How well do first-principles methods describe perovskite RbCoF3?

Transverse speed of sound. Calculations give 2.95 km/s with r2SCAN+U. Experiment gives 2.888 km/s (cubic perovskite, 295 K, Hill average of single-crystal elastic constants, ultrasonic pulse).

Debye temperature. Calculations give 405 K with r2SCAN+U. Experiment gives 397 K (295 K, from elastic constants, VRH average of room-temperature elastic constants of Rousseau et al.).

Longitudinal speed of sound. Calculations give 5.35 km/s with r2SCAN+U. Measurements give 5.286 km/s (perovskite (cubic), 295 K, Hill average from single-crystal constants, ultrasonic pulse).